Compound; Symmetry; System; observed; Method; Remark; ε(0)
rhombohedral Hf3Ge3N8; R-3m, no. 166; -; -; r²SCAN; -; 24
tetragonal ScBaLiP2; I-4m2, no. 119; -; -; PBEsol; doubtful; 23
tetragonal Ti2BiLiO6; P4mm, no. 99; -; -; PBEsol; -; 47
tetragonal AgSrSCl; P4/nmm, no. 129; ε = +2.4% along [001], all other strain components zero; -; r²SCAN+D3(BJ)-ATM; -; 35
monoclinic ordered Ba0.75Sr0.25ZnO2; Pm, no. 6; -; -; PBEsol; -; 19
tetragonal GaZnMgAgS4; I-4, no. 82; -; -; PBEsol; -; 9
trigonal SnZrHfBa3O9; P3m1, no. 156; -; -; PBEsol; -; 34
monoclinic TcBa2H7; Cm, no. 8; -; -; r²SCAN; -; 11
monoclinic strontium gallate (SrGa2O4); P2_1, no. 4; -; SrGa2O4 (phase not stated): static permittivity 9.2 (ceramic, at microwave frequency, sintered at 1275 C); r²SCAN; -; 9
trigonal Mg2CaAsP; P3m1, no. 156; superlattice with a 1 + 1 repeat; -; PBEsol; -; 15
tetragonal beryllium telluride (BeTe); P4_2/mnm, no. 136; +2% uniaxial strain parallel to [110]; -; r²SCAN+D4; -; 8
Y2S3; R-3; on the lattice of Sc2S3; -; r²SCAN; -; 13
rhombohedral MoY6O12; R-3, no. 148; under +3% shear between [11-20] and [1-100]; -; r²SCAN; -; 28
trigonal InBaSb; P3m1, no. 156; -; -; PBEsol; doubtful; 32
CuNbO3; C2/m; +3% biaxial strain in the (100) plane, other dimensions held; -; PBEsol; doubtful; 18
tetragonal KScF4; P4/mmm, no. 123; -; -; PBEsol; -; 17
orthorhombic Al2PAsO8; Cmmm, no. 65; -; -; r²SCAN; -; 12
orthorhombic cadmium metaborate (CdB2O4); Cccm, no. 66; -; -; r²SCAN; -; 10
calcia (CaO); -; -1.6% uniaxial strain parallel to [110]; unstrained CaO (Fm-3m): static permittivity 11.8 (283 K, dielectric measurement at 2 MHz); r²SCAN; -; 14
Be2PN3; Cmc21; at 10 GPa; -; r²SCAN; -; 8
ilmenite-type zinc metasilicate; -; under 10 GPa pressure; -; r²SCAN; -; 11
trigonal ordered Ga0.25Al0.75P; P3m1, no. 156; -; -; PBEsol; -; 11
rhombohedral CaGeF6; R-3, no. 148; in the unit cell of SrGeF6; -; PBEsol; -; 5
rhombohedral TaBiBa2O6; R-3, no. 148; biaxial ε∥ = +1%, (10-10) plane; -; PBEsol; -; 86